DFT results

DFT-r2SCAN gives Gd2Ni2Pb in #65 a ΔEf of -0.5 eV atom⁻¹. DFT-r2SCAN gives Tl3SbS4 in P-1 a V/N of 29 Å3/atom. In the lab, Tl3SbS4 (P1) shows a volume of 27.74 Å³/atom (diffraction). DFT-r2SCAN gives Ca4Ag3Ge in Pmn21 a net magnetization of 0.0 μB per atom. r²SCAN+rVV10 predicts that BaNiC2 in P4/mmm has a bulk elastic modulus of 67 GPa. DFT-r2SCAN predicts that Ca2In2Te3 in #166 has a net magnetization of 0.0 μB per atom. diffusion Monte Carlo on cohesion (with LDA's fixed nodes, against r²SCAN+rVV10) gives Cs2ZrI6 in Fm-3m a diffusion Monte Carlo correction to the cohesive energy of -0.02 eV atom⁻¹. r²SCAN+rVV10 predicts that Cs2NaI7 in #139 has a theoretical energy band gap of 1.0 eV. r²SCAN+D4 gives BiCl3 in #62 a volumetric mass density of 4.92 g/cc and a ΔE vs. competing phases of -259 meV per atom. Measurements on BiCl3 (Pna21) find a density of 4.75 g/cm³ (printed as specific gravity). DFT-HSE06 predicts that TlNbO3 in #12 has a theoretical energy band gap of 3.5 eV. r²SCAN+rVV10 gives ThPaBi in I4/mmm a ΔEf of -0.4 eV atom⁻¹. HSE06 under pressure (with r²SCAN's cells and pressures) gives Na2Sr2NCl3 in #166 a dE_g/d(ln V) (HSE06) of -4.34 eV and a dE_g/d ln V of the lowest direct gap (HSE06) of -4.46 eV. DFT-HSE06 predicts that Li3SbSe3 in #161 has a theoretical energy band gap of 2.8 eV. r²SCAN+rVV10 gives LiMnF4 in C2/m a theoretical energy band gap of 1.7 eV. DFT-r2SCAN predicts that Lu3Pt5Sn2 in #194 has a volumetric mass density of 14.82 g/cc, a ΔE vs. competing phases of 91 meV per atom, an atomization energy per atom of 5.83 eV atom⁻¹ and an electronic DOS g(EF) of 0.37 per eV per atom. DFT-r2SCAN gives Mo2RuB2 in Pnnm a B-p PDOS at EF of 0.043 per eV per atom of any kind. DFT-HSE06 gives Cs2LaBiS4 in #166 a theoretical energy band gap of 1.9 eV.